Task: estimate the TASK result for rhombohedral Mg3ZnSTe3 (R3m).
Answer: hole mass (harmonic mean over directions) 0.446 m_e

Q: What does r²SCAN give for Cd6S3Se2Te (P-4m2)?
A: The volume is 28.0 Å³/atom.

Q: What does r²SCAN give for tetragonal AgGa2Ge (P4/mmm) (remark: doubtful: it relaxed to a cell whose proportions differ from the given one's by over 8%)?
A: The lowest optical phonon at the zone centre (negative if imaginary) is -46.49 cm⁻¹.

Task: estimate the GGA-PBEsol result for CaCdZn2S4 (Amm2).
Answer: static dielectric constant 9.0

Task: estimate the OFR2 result for Au4SnSiBi4 (Pm).
Answer: density of states within about 0.2 eV of the Fermi level 0.469 states/eV per atom

Q: What does r²SCAN0 give for beta-bismuth arsenate (biaxially strained by -0.5% in the (110) plane)?
A: The calculated band gap is 5.43 eV.

Q: What does DFT-LDA give for Ga2Al3P2Sb3 (R3m) (at 1.5 GPa)?
A: The calculated band gap is 0.31 eV.

Q: What does r²SCAN give for orthorhombic SrO3 (Aea2)?
A: The volume is 14.2 Å³/atom.

Task: estimate the GGA-PBEsol result for trigonal B2Al4Sb5As (P3m1).
Answer: formation energy 0.15 eV/atom

Q: What does rev-vdW-DF2 give for rhombohedral In2Ga2AlN5 (R3m)?
A: The calculated band gap is 0.51 eV.

Q: What does GGA-PBEsol give for B1 indium nitride (+1% [111] uniaxial strain, lateral dimensions fixed)?
A: The density of states within about 0.2 eV of the Fermi level is 0.031 states/eV per atom, the energy relative to the unstrained cell is 1.327 meV/atom and the uniaxial stress, positive in tension is 3.373 GPa.

Task: estimate the r²SCAN+rVV10 result for hexagonal hafnium ditelluride (HfTe2) (P6_3mc) (biaxially strained by +1% in the (0001) plane).
Answer: calculated band gap 0.00 eV

Q: What does PBEsol on HSE06 bands+SOC give for cubic Ba2AuP (Fm-3m)?
A: The electron mobility at 300 K (mean over directions) is 380.5 cm²/(V s) and the hole mobility at 300 K (mean over directions) is 97.55 cm²/(V s).

Q: What does HSE give for orthorhombic La2Pt4ZnAg3 (C222) (biaxially strained by +2% in the (100) plane)?
A: The density of states within about 0.2 eV of the Fermi level is 0.274 states/eV per atom, the energy relative to the unstrained cell is 8.664 meV/atom and the mean in-plane stress, positive in tension is 3.209 GPa.

Task: estimate the WC result for monoclinic strontium indate (SrIn2O4) (P2_1/m).
Answer: calculated band gap 2.12 eV
When SrIn2O4 (orthorhombic, Pnma) is measured, the band gap is 3.8 eV (powder, UV-vis diffuse reflectance).

Task: estimate the PET-MAD-S 1.6 (machine-learned potential) result for tetragonal Zr2TiCu (P4/mmm) (remark: doubtful: it relaxed to a cell whose proportions differ from the given one's by over 8%).
Answer: formation energy -0.05 eV/atom